Simulation summary

orthorhombic Zr₂Ti₃Ge₄ in Pnma
functional: DFT (r2SCAN)
shear modulus: 95 GPa
Young's modulus: 233 GPa

ScF3 in Pm-3m
functional: r2SCAN+rVV10
shear modulus: 44 GPa
Young's modulus: 115 GPa

orthorhombic LaPS₃ in Pna2₁
functional: DFT (r2SCAN)
shear modulus: 17 GPa
Young's modulus: 46 GPa

tetragonal ordered Mg₀.₂Cd₀.₈S in I4̄
functional: r2SCAN+U
shear modulus: 18 GPa
Young's modulus: 49 GPa

tetragonal MnGa₂ in P4/mmm
functional: DFT (r2SCAN)
shear modulus: 63 GPa
Young's modulus: 151 GPa

Th4CSe3 in Cmmm
functional: DFT (r2SCAN)
shear modulus: 47 GPa
Young's modulus: 121 GPa

rhombohedral Fe₆Zn in R3̄m
functional: DFT (r2SCAN)
shear modulus: 64 GPa
Young's modulus: 170 GPa

orthorhombic CoAlSi in Pnma
functional: DFT (r2SCAN)
shear modulus: 84 GPa
Young's modulus: 212 GPa

tetragonal YCo₂Si₂ in I4/mmm
functional: DFT (r2SCAN)
shear modulus: 109 GPa
Young's modulus: 266 GPa

orthorhombic ThP₂ in Pnma
functional: DFT (r2SCAN)
shear modulus: 58 GPa
Young's modulus: 147 GPa

Hf15SiO32 in P-4m2
functional: r2SCAN+rVV10
shear modulus: 65 GPa
Young's modulus: 176 GPa

NiRh2Te4 in C2/m
functional: DFT (r2SCAN)
shear modulus: 37 GPa
Young's modulus: 96 GPa

tetragonal TiV₃ in P4/nmm
functional: DFT (r2SCAN)
shear modulus: 50 GPa
Young's modulus: 131 GPa

rhombohedral ordered MgSe₀.₅S₀.₅ in R3̄m
functional: r2SCAN+rVV10
shear modulus: 53 GPa
Young's modulus: 128 GPa

rhombohedral ScGa(BO₃)₂ in R3̄
functional: DFT (r2SCAN)
shear modulus: 100 GPa
Young's modulus: 257 GPa

monoclinic Na₂BeB₂O₅ in C2/c
functional: DFT (r2SCAN)
shear modulus: 34 GPa
Young's modulus: 86 GPa

cubic Cs₂Pb₂O₃ in I2₁3
functional: r2SCAN+rVV10
shear modulus: 10 GPa
Young's modulus: 26 GPa

rhombohedral FeCo₃Ni₃ in R3
functional: DFT (r2SCAN)
shear modulus: 95 GPa
Young's modulus: 248 GPa

Sc2Ni3Ge5 in Cmc21
functional: DFT (r2SCAN)
shear modulus: 54 GPa
Young's modulus: 141 GPa

cubic quadruple perovskite NdMn₇O₁₂
functional: DFT (r2SCAN)
shear modulus: 83 GPa
Young's modulus: 219 GPa

trigonal Ti₄MoCo in P3m1
functional: DFT (r2SCAN)
shear modulus: 40 GPa
Young's modulus: 109 GPa

triclinic CaSb₂Te₄ in P1̄
functional: r2SCAN+rVV10
shear modulus: 17 GPa
Young's modulus: 43 GPa

cubic Dy₄MgCo in F4̄3m
functional: DFT (r2SCAN)
shear modulus: 21 GPa
Young's modulus: 57 GPa

alpha2-trititanium aluminide
functional: DFT (r2SCAN)
shear modulus: 65 GPa
Young's modulus: 165 GPa
experiment: shear modulus 59 GPa, Young's modulus 146 GPa (α2)

CuZnW2O8 in P1
functional: r2SCAN+U
shear modulus: 54 GPa
Young's modulus: 141 GPa

tetragonal Zn₃MnS₄ in I4̄2m
functional: DFT (r2SCAN)
shear modulus: 30 GPa
Young's modulus: 78 GPa

hexagonal Zr₅Pb₃O in P6₃/mcm
functional: DFT (r2SCAN)
shear modulus: 49 GPa
Young's modulus: 128 GPa

orthorhombic CdZn₄Se₄S in Imm2
functional: r2SCAN+rVV10
shear modulus: 27 GPa
Young's modulus: 70.2 GPa

cubic TiV₂O₄ in Fd3̄m
functional: r2SCAN+U
shear modulus: 68 GPa
Young's modulus: 181 GPa

orthorhombic NaCaAsO₄ in Cmcm
functional: DFT (r2SCAN)
shear modulus: 39 GPa
Young's modulus: 101 GPa

monoclinic LiCo₂Ni₈ in C2/m
functional: DFT (r2SCAN)
shear modulus: 93 GPa
Young's modulus: 239 GPa

Mn2Co3Si in P-3m1
functional: DFT (r2SCAN)
shear modulus: 129 GPa
Young's modulus: 326 GPa